AsGa2P (space group P3m1) was studied in PBEsol, where its V/N equals 21.3 Å^3/atom. Nb5Mo (space group P-3m1) was studied in r2SCAN+SOC, where its V/N equals 17.5 Å^3/atom. Ge4IrPd2 (space group P-1) (-1% uniaxial strain along [001]) was studied in PET-MAD-S 1.6 (machine-learned potential), where its V/N equals 16.9 Å^3/atom. In3IrPdTi3 (space group P-6) was studied in PBEsol, where its V/N equals 17.5 Å^3/atom. AsMg2N3 (space group Cmc21) was studied in HSE06, where its V/N equals 11.9 Å^3/atom. Pb4S5Zn (space group R-3m) was studied in PET-MAD-S 1.6 (machine-learned potential), where its V/N equals 24.4 Å^3/atom. C10H8Cl2AuI2N2 (space group P-1) was studied in rVV10, where its V/N equals 13.8 Å^3/atom. Ir4Rh4Zn4MgAl3 (space group P-42m) was studied in PET-OMAD-S (machine-learned potential), where its V/N equals 13.4 Å^3/atom. C14H10 (space group P21) was studied in HSE06+D3(BJ), where its V/N equals 9.5 Å^3/atom. In experiments on it, the volume is 10.09 Å³/atom (diffraction). Within PET-OMat-S (machine-learned potential), Ge6S5 (space group C2/m) is found to have a V/N of 20.5 Å^3/atom. Within PBEsol, MgS (space group P3m1) is found to have a V/N of 22.5 Å^3/atom. In the lab, MgS (Fm-3m) shows a volume of 17.61 Å³/atom (diffraction). Within rev-vdW-DF2, MoSe4W (space group Pm) is found to have a V/N of 20.6 Å^3/atom. NiAs-type PtSn (space group P63/mmc) was studied in PET-MAD-S 1.6 (machine-learned potential), where its V/N equals 20.3 Å^3/atom. In the lab, it shows a volume of 19.78 Å³/atom (diffraction). BaF6Ni (space group R-3m) was studied in LDA, where its V/N equals 12.5 Å^3/atom. Within SevenNet-0 (machine-learned potential), L12 AlPt3 (+0.8% biaxial strain in the (110) plane) is found to have a V/N of 15.2 Å^3/atom. CuScTi (space group Cmmm) was studied in HSE06 (remark: doubtful), where its V/N equals 17.6 Å^3/atom. Within PET-MAD-S 1.6 (machine-learned potential), Bi2Ca2CsRb (space group P4mm) is found to have a V/N of 44.2 Å^3/atom. BaHg4Sr2 (space group Immm) (-3% biaxial strain in the (001) plane) was studied in HSE06, where its V/N equals 32.9 Å^3/atom. Within MACE-MPA-0 (machine-learned potential), BaCaO6Sn2 (space group P4/mmm) is found to have a V/N of 14.0 Å^3/atom. Within MACE-MPA-0 (machine-learned potential), GeNi2O4 (space group Fd-3m) (-1.5% uniaxial strain along [110]) is found to have a V/N of 10.3 Å^3/atom. Within SG4, TiHfIn (space group P4/nmm) is found to have a V/N of 20.8 Å^3/atom. LaSb (space group P4/mmm) was studied in r2SCAN, where its V/N equals 30.5 Å^3/atom. When LaSb (Fm-3m) is measured, the volume is 33.93 Å³/atom (diffraction). Ruddlesden-Popper Ba2O4Sn (space group I4/mmm) (+2% uniaxial strain along [110]) was studied in rigid-ion Morse (force field), where its V/N equals 16.5 Å^3/atom. When unstrained Ba2O4Sn (I4/mmm) is measured, the volume is 16.17 Å³/atom (diffraction). Within MACE-MPA-0 (machine-learned potential), Mo3Ge (space group P63/mmc) is found to have a V/N of 14.9 Å^3/atom.